We ran PET-OMat-S (machine-learned potential) on Ta8Ni3Pt [I4122] and found that its modulus of rigidity (Hill average) is 79.02 GPa, its Young's modulus E in the Hill approximation is 210.9 GPa, its maximum zone-centre vibrational frequency of the computational cell is 329.9 cm^-1, its ΔE relative to the P422 configuration is 2.256 meV/atom, its polycrystalline Poisson's ratio ν (Hill average) is 0.334 and its polycrystalline P-wave velocity is 4.519 km s⁻¹.
When NbW3S4Te4 [Pm] is calculated with PBEsol+DMFT, the largest screened d-shell local moment in the paramagnetic phase is 0.142 μ_B, the largest instantaneous d-shell magnetic moment is 1.712 μ_B and the quasiparticle mass enhancement 1/Z is 1.048.
We ran DFT-LDA on C38H22 [P21/c] (remark: doubtful: the result may have an error that comes from the set-up or the analysis) and found that its conduction-band effective mass is 3.20 m₀.
We ran DFT (PBEsol) on MgIn2 [I4/mmm] and found that its Debye temperature from elastic constants is 141.9 K.
When Zr2PdSi2 [Immm] is calculated with DFT-LDA (remark: doubtful: it includes the strain energy of another functional's geometry), the total-energy difference E − E_C2/m is 9.60 meV/atom.
We ran DFT (PBEsol) on CaPt2AlGa [P4/nmm] and found that its computed electronic band gap is 0.0 eV.
We ran rVV10 on thiourea (CH4N2S) [Pmc21] and found that its atomic volume is 11 A^3/atom.
We ran DD-RSH-CAM on BaGa2B2O7 [R32] and found that its computed E_g^dir is 8.321 eV.
We ran DFT (PBEsol) on AgCdCO3H [P-6m2] (remark: doubtful) and found that its hole effective mass m_h* harmonically averaged over directions is 2.901 m₀.
When In2Ga3Al3As8 [P3m1] (-2.4% biaxial strain in the (10-10) plane, other dimensions held) is calculated with r2SCAN meta-GGA, the computed E_g^dir is 0.776 eV.
When K2TlInSb2 [Cm] is calculated with HSE06 hybrid DFT, the E_form is -0.4 eV atom⁻¹.
When Al2PSb [Pmc21] is calculated with CAM-B3LYP, the computed E_g^dir is 4.146 eV.
We ran OFR2 on VAu3 [Pm-3m] and found that its electronic density of states near the Fermi level (within about 0.2 eV) is 0.842 states/eV per atom, its Fermi-surface average of v_F is 3.073 10⁵ m/s, its DOS spin polarization near E_F is 44.34 % and its maximum site-projected spin moment is 2.553 μ_B.
We ran PET-OMat-S (machine-learned potential) on AgCuIn2 [P-6m2] and found that its minimum optical phonon frequency ω_min at the Γ point (imaginary modes negative) is 44.77 cm^-1.
We ran DFT-LDA on Nb5W [Cmmm] and found that its electronic density of states near the Fermi level (within about 0.2 eV) is 1.267 states/eV per atom.
We ran DFT (PBEsol) on TaCu2 [Immm] (on the lattice of VCu2) and found that its mean nearest-neighbour distance is 2.444 Å and its average nearest-neighbor distance at the 12-coordinate Ta site is 2.564 Å.
We ran rMS-RPBEl on PtTaF6 [Fm-3m] (remark: doubtful: it includes the strain energy of another functional's geometry) and found that its E_form is -1.9 eV atom⁻¹.
When plutonium monoantimonide (PuSb) [Fm-3m] (biaxially strained by +1.5% in the (001) plane) is calculated with DFT (PBEsol), the electronic density of states near the Fermi level (within about 0.2 eV) is 4.275 states/eV per atom, the Fermi-surface average of v_F is 0.660 10⁵ m/s, the DOS spin polarization near E_F is 97.65 %, the maximum site-projected spin moment is 5.020 μ_B, the energy relative to the unstrained structure is 7.320 meV/atom and the mean biaxial stress (tension positive) is 2.566 GPa. When unstrained PuSb (NaCl type, Fm-3m) is measured, the ordered moment is 0.75 μB (for Pu, ferromagnetic phase).
When Ga3Al3Sb2PAs3 [Cm] (uniaxial strain ε = +3% along [100]) is calculated with r2SCAN meta-GGA, the conduction-band effective mass is 0.24 m₀.
We ran DFT-LDA on Ga2AlN2As [P63mc] and found that its computed electronic band gap is 0.0 eV.
When WTiSSe2Te [P3m1] is calculated with rev-vdW-DF2, the ρ_calc is 7.040 g/cm^3, the mean nearest-neighbour distance is 2.576 Å, the cell parameter a is 3.406 Å, the unit-cell edge length c is 25.79 Å and the average nearest-neighbor distance at the 6-coordinate Ti site is 2.510 Å.
We ran DFT (PBEsol) on LaZnGa [Imma] and found that its computed electronic band gap is 0.0 eV.
When Cu3Au-type PdCu3 (uniaxial strain ε = +1.5% along [110]) is calculated with PET-OMat-S (machine-learned potential), the atomic volume is 13 A^3/atom. Experiment gives unstrained PdCu3 (Pm-3m) a volume of 12.56 Å³/atom (diffraction).
We ran HSE06 hybrid DFT on chalcopyrite copper indium sulfide and found that its cell parameter a is 5.545 Å, its unit-cell edge length c is 11.18 Å, its ρ_calc is 4.684 g/cm^3, its mean nearest-neighbour distance is 2.376 Å, its minimum first-shell distance around S is 2.343 Å and its maximum distance from S to its first-shell neighbors is 2.477 Å. In the lab, it shows a = 5.524, c = 11.14 Å (300 K, powder X-ray diffraction) and a density of 4.74 g/cm³ (roquesite, X-ray density).